DFT results

formula & space group & system & method & mean atomic volume [Å³ per atom] & expt. \\
\hline
C4H3N3 & Pc & +3% uniaxial strain along [001] & LDA & 10 & unstrained C4H3N3 (Pc): volume 10.74 Å³/atom (158 K, diffraction) \\
RhLiZnGa & Pm, #6 & +1.5% uniaxial strain along [001] & MACE-MPA-0 (machine-learned potential) & 14 & - \\